A (11-20) slab of trigonal Zn₄SSe₃ (No. 156) (film 7.9 angstroms in thickness) was studied in r²SCAN, where its EA equals 3.40 eV.

Within HSE, antimony incorporated on the tin sublattice in rhombohedral lead metastannate (No. 148) (substitution level 1/8) is found to have a calculated largest energy gap near the Fermi level of 3.793 eV and a calculated ε(lowest unoccupied) − ε(highest occupied) of 0.000 eV. Experiment gives undoped PbSnO3 (Fd-3m) a band gap of 2.8 eV (powder, UV-vis diffuse reflectance).

Within HSE, a (010) slab of monoclinic Sc₅AsSe₅ (No. 12) (film 8.1 angstroms in thickness) is found to have a DOS near E_F (about ±0.2 eV) of 0.233 states/eV per atom.

Within LAK, iridium incorporated on the hafnium sublattice in tetragonal HfCo₂Si₂ (No. 139) (doped with 11.1% iridium) is found to have a DOS near E_F (about ±0.4 eV) of 0.444 states/eV per atom.

A neutral missing selenium atom (site 2 of 3) in orthorhombic Cu₃SbSe₄ (No. 31) (32-atom supercell) was studied in r²SCAN, where its average displacement of first-nearest-neighbor atoms away from the defect site equals 0.341 Å and its largest displacement of a host atom equals 0.571 Å.

Within r²SCAN+rVV10, a (100) slab of tetragonal AlCd₂AgO₄ (No. 121) (film 7.6 angstroms in thickness) is found to have a surface energy per unit area of 1.52 J/m^2.

Within LDA, a neutral missing silver atom (site 4 of 4) in triclinic CuAg₇ (No. 2) (supercell of 24 atoms, under copper-rich conditions) (remark: doubtful: it includes the strain energy of another functional's geometry) is found to have a formation energy E_f of 1.37 eV.

Within r²SCAN+rVV10+SOC, bromine incorporated on the tellurium sublattice in monoclinic Cd₄S₃Te (No. 8) (substitution level 1/4) (remark: doubtful: it includes the strain energy of another functional's geometry) is found to have an energy of substitution of 0.05 eV.